First-principles data

rocksalt SrS; GGA-PBEsol; static dielectric constant: 12 [lab value: static permittivity 9.4]
gray As (R-3m); LDA, Reuss's bound, as under hydrostatic pressure; bulk modulus: 56 GPa [lab value: bulk modulus 41.2 GPa (single crystal, single-crystal X-ray diffraction in helium at room temperature)]
zvyagintsevite (Pd3Pb); optB88-vdW; lattice constant a: 4.110 Å [lab value: a = 4.01 Å (L1_2 (AuCu3 type))]
Er (P63/mmc); r²SCAN; lattice constant a: 3.553 Å; lattice constant c: 5.700 Å [lab value: a = 3.559, c = 5.587 Å (hcp)]